Calculated properties

Calculations on In2SbBi (space group P4mm) (+1.2% biaxial strain in the (110) plane) with PBE+D3(BJ) yield a strain normal to the (110) plane of -0.896 %.
With PET-OMat-S (machine-learned potential), we obtain for Mn<sub>3</sub>Co (space group P4/mmm, No. 123) a formation energy of 0.02 eV per atom.
Calculations on W3MoS4Se4 (space group P3m1) (-3% biaxial strain in the (0001) plane, other dimensions held) with GLLB-SC yield a computed smallest direct gap of 1.739 eV.
Calculations on GaAl<sub>7</sub>As<sub>4</sub>Sb<sub>4</sub> (space group Cm, No. 8) (under biaxial strain of -1.5% in the (100) plane) with PBEsol yield a volume of 25.3 Å³ per atom.
With r2SCAN+D3(BJ), we obtain for ordered Ga<sub>0.5</sub>Al<sub>0.5</sub>As (space group P-4m2, No. 115) (under biaxial strain of -1.5% in the (001) plane) a computed band gap of 1.62 eV.
Calculations on CoCuGeSi (space group Pmc21) (+2.4% uniaxial strain along [010]) with optB88-vdW yield a computed band gap of 0.00 eV.
Calculations on Al<sub>2</sub>GaNSb<sub>2</sub> (space group P3m1, No. 156) with PBE+D3(BJ) (remark: doubtful: it includes the strain energy of another functional's geometry) yield a formation energy of 0.12 eV per atom.
With PBE, we obtain for Li<sub>4</sub>ZrS<sub>3</sub>O (space group Cmc2<sub>1</sub>, No. 36) (constrained to the Li<sub>4</sub>GeS<sub>3</sub>O lattice) a computed smallest direct gap of 2.555 eV.
Calculations on a free-standing 2D crystal of GeGaSbTe<sub>4</sub> with PBE yield a formation energy of -0.11 eV per atom.
With MACE-MPA-0 (machine-learned potential), we obtain for Cd2In2O5 (space group P63/mmc) a lowest optical phonon at the zone centre (negative if imaginary) of 20.72 cm⁻¹.
Calculations on Fe<sub>4</sub>Co<sub>5</sub>Ni (space group P4/mmm, No. 123) (-1.5% axial strain in the [100] direction) with PBEsol yield a density of states within about 0.2 eV of the Fermi level of 0.874 states/eV per atom, a spin polarisation near the Fermi level of -65.97 %, a largest spin moment on one atom of 2.676 μB, an energy relative to the unstrained cell of 1.032 meV/atom and a uniaxial stress, positive in tension of -2.151 GPa.
With PBEsol, we obtain for Pb2HfSnO6 (space group P4mm) (P4mm order with 67% unlike pairs) an energy relative to the I4mm order of 6.525 meV/atom.
With WC, we obtain for CsKAgInCl6 (space group P42/mmc) (remark: doubtful: it includes the strain energy of another functional's geometry) a formation energy of -1.40 eV per atom.
With MACE-MPA-0 (machine-learned potential), we obtain for CdHgS2 (space group R3m) a formation energy of -0.39 eV per atom.
With PBEsol, we obtain for SnSi<sub>2</sub>GeO<sub>8</sub> (space group C2, No. 5) a lowest optical phonon at the zone centre (negative if imaginary) of 65.09 cm⁻¹.
Calculations on Ru<sub>2</sub>FeSi (space group Fm-3m, No. 225) with PBE (remark: doubtful) yield a density of states within about 0.2 eV of the Fermi level of 0.660 states/eV per atom and a spin polarisation near the Fermi level of 52.48 %.
With PBEsol, we obtain for TiTa<sub>8</sub>AlC<sub>6</sub> (space group P-6m2, No. 187) (under biaxial strain of -1.2% in the (0001) plane) a density of states within about 0.4 eV of the Fermi level of 0.441 states/eV per atom, a spin polarisation near the Fermi level of 3.04 %, a largest spin moment on one atom of 0.266 μB, an energy relative to the unstrained cell of 6.319 meV/atom and a mean in-plane stress, positive in tension of -6.706 GPa.
Calculations on PbZn<sub>4</sub>S<sub>4</sub>Se (space group R3m, No. 160) with PBEsol yield a formation energy of -0.64 eV per atom.
Calculations on Li<sub>6</sub>O<sub>2</sub>ClBr (space group P4/mmm, No. 123) (+3.6% axial strain in the [001] direction) with GW (G0W0@PBE) yield a computed smallest direct gap of 6.522 eV.
In experiments on Fe (Im-3m), the density is 7870 kg/m³ (at STP) and a = 2.87 Å (α). Calculations on bcc Fe (space group Im-3m) with PBEsol yield a density of 8.552 g/cm³, a mean distance to the nearest neighbour of 2.415 Å, a lattice constant a of 2.789 Å and a mean distance from the Fe site to its 8 nearest neighbours of 2.415 Å.
With HSE06@PBE, we obtain for HfSn<sub>3</sub>O<sub>8</sub> (space group Pmmm, No. 47) ((010)-plane biaxial strain: +4.5%, cell clamped out of plane) a computed smallest direct gap of 2.408 eV.
With r²SCAN, we obtain for Mo<sub>3</sub>Mn<sub>3</sub>Sn<sub>2</sub> (space group Pm, No. 6) a density of states within about 0.2 eV of the Fermi level of 0.681 states/eV per atom.
Calculations on Li<sub>2</sub>Ni<sub>2</sub>B<sub>2</sub>O<sub>7</sub> (space group P-31c, No. 163) with PBE+U yield a magnetic moment of 0.00 μB per atom.
With HSE06@PBE, we obtain for ordered MoS<sub>1.25</sub>Se<sub>0.75</sub> (space group P3m1, No. 156) (under biaxial strain of -1% in the (0001) plane) a computed smallest direct gap of 1.570 eV.
In the lab, HfGeO4 (I41/a) shows a volume of 10.34 Å³/atom (diffraction). With SevenNet-l3i5 (machine-learned potential), we obtain for HfGeO<sub>4</sub> (space group I-4m2, No. 119) a volume of 12.6 Å³ per atom.
With HSE06, we obtain for a free-standing 2D crystal of Pb<sub>3</sub>GeSSe<sub>2</sub>Te a computed smallest direct gap of 1.607 eV.
Calculations on Y3NbO7 (space group Cmmm) (at 20 GPa) with PBE yield a volume of 12.2 Å³ per atom.
With PET-MAD-S 1.6 (machine-learned potential), we obtain for ScGa2AlS6 (space group R3) a shear modulus (Hill average) of 35.28 GPa, a Young's modulus (Hill average) of 93.91 GPa, an elastic constant C11 of 149.4 GPa, an elastic constant C12 of 74.28 GPa, an elastic constant C13 of 59.22 GPa and an elastic constant C33 of 149.4 GPa.
Calculations on Li<sub>2</sub>AgBi (space group F-43m, No. 216) (+1% axial strain in the [001] direction) with LDA yield a density of states within about 0.2 eV of the Fermi level of 0.075 states/eV per atom.
Calculations on Ga<sub>2</sub>B<sub>4</sub>N<sub>3</sub>P<sub>3</sub> (space group Amm2, No. 38) with PBE+D3(BJ) yield a volume of 14.1 Å³ per atom.
Calculations on Ba<sub>2</sub>SnTiO<sub>6</sub> (space group Fm-3m, No. 225) (under biaxial strain of +2% in the (001) plane) with PBE yield a computed smallest direct gap of 2.485 eV.
Calculations on Ta<sub>5</sub>WN<sub>3</sub> (space group Cm, No. 8) with RPBE (remark: doubtful: it includes the strain energy of another functional's geometry) yield a formation energy of -0.66 eV per atom.